## Zn$_2$STe (P3m1, No. 156)
PBE0-1/3 results
V/N: 24.2 A^3/atom

## Mg$_6$PdIn$_2$ (P$\bar{6}$2m, No. 189)
vdW-DF-cx results
V/N: 21.5 A^3/atom

## Sn$_2$Ge$_3$S$_2$Se$_3$ (R3m, No. 160), at 1 GPa
DFT-LDA results
V/N: 21.7 A^3/atom

## Ti$_2$TaMo$_3$ (P4mm, No. 99)
PET-OMat-S (machine-learned potential) results
V/N: 16.3 A^3/atom

## Mo2Si (P-3m1)
HSE03 results
V/N: 14.4 A^3/atom

## tetragonal PbWO$_4$
HSE06 hybrid DFT results
V/N: 15.3 A^3/atom
experiment: volume = 14.99 Å³/atom (290 K, diffraction)

## Y$_2$AgSi (Fm$\bar{3}$m, No. 225)
WC results
V/N: 21.9 A^3/atom

## K$_2$SnTeO$_6$ (R3, No. 146)
r2SCAN meta-GGA results
V/N: 15.5 A^3/atom

## Mg$_3$ZnSe$_4$ (R$\bar{3}$m, No. 166)
DFT (PBEsol) results
V/N: 19.8 A^3/atom

## Sc2O3 (C2/m)
DFT-LDA results
V/N: 11.5 A^3/atom
experiment: Sc2O3 (Ia-3): volume = 11.80 Å³/atom (diffraction)

## antifluorite Ca$_2$Sn
PET-OMat-S+D3(BJ) (machine-learned potential) results
V/N: 34.6 A^3/atom

## C$_3$Si (Pmma, No. 51)
r2SCAN meta-GGA results
V/N: 8.0 A^3/atom

## YRe2Ga2C (P4/mmm)
MACE-MPA-0 (machine-learned potential) results
V/N: 15.4 A^3/atom

## Pd4AuCu (P4/mmm)
r2SCAN meta-GGA results
V/N: 14.8 A^3/atom

## Rh2AgIn (P4/mmm)
r2SCAN+SOC results
V/N: 16.0 A^3/atom

## Hf$_2$PbC MAX phase, +1.5% biaxial strain in the (0001) plane
N12 results
V/N: 17.7 A^3/atom

## Al2In2P3As (P3m1)
BEEF-vdW results
V/N: 24.4 A^3/atom

## RhIr$_2$ (P$\bar{3}$m1, No. 164)
PET-OMat-S (machine-learned potential) results
V/N: 14.3 A^3/atom

## Ta4AlC2As (P-6m2)
MACE-MPA-0 (machine-learned potential) results
V/N: 14.3 A^3/atom

## GaSe (P6$_3$/mmc, No. 194)
r2SCAN+D3(BJ) results
V/N: 24.2 A^3/atom
experiment: GaSe (P-6m2): volume = 24.14 Å³/atom (diffraction)

## BaScLiSSe$_2$ (Cmcm, No. 63), -1% biaxial strain in the (100) plane
r2SCAN+D3(BJ)-ATM results
V/N: 22.8 A^3/atom

## MgRh2O6 (P-31m)
r2SCAN meta-GGA results
V/N: 10.6 A^3/atom

## RbCN (Pmmn, No. 59)
r2SCAN meta-GGA results
V/N: 26.3 A^3/atom

## AuCuIn$_2$O$_4$ (P$\bar{6}$m2, No. 187), at 4 GPa
DFT (PBEsol) results
V/N: 13.7 A^3/atom

## Li$_3$PSe$_4$ (Pmn2$_1$, No. 31), at 1.5 GPa
r2SCAN meta-GGA results
V/N: 22.1 A^3/atom

## ScRh$_2$Ge$_2$ (I4/mmm, No. 139)
DFT (PBEsol) results
V/N: 16.3 A^3/atom

## Na$_5$Li$_3$S$_4$ (Pm, No. 6)
r2SCAN meta-GGA results
V/N: 18.9 A^3/atom

## AuPd (P$\bar{6}$m2, No. 187)
PET-OMat-S (machine-learned potential) results
V/N: 16.6 A^3/atom

## AuNNb3 (Pm-3m, #221)
rMS-RPBEl results
V/N: 15.2 A^3/atom

## Pt$_7$Ni (Fm$\bar{3}$m, No. 225), -1% biaxial strain in the (001) plane
MEAM (force field) results
V/N: 14.5 A^3/atom

## CoPt$_3$O$_6$ (Cmmm, No. 65), at 4 GPa
DFT (PBEsol) results
remark: not the ground state
V/N: 10.8 A^3/atom

## Ga2AlSbTe3 (Cm)
HSE06 hybrid DFT results
V/N: 31.4 A^3/atom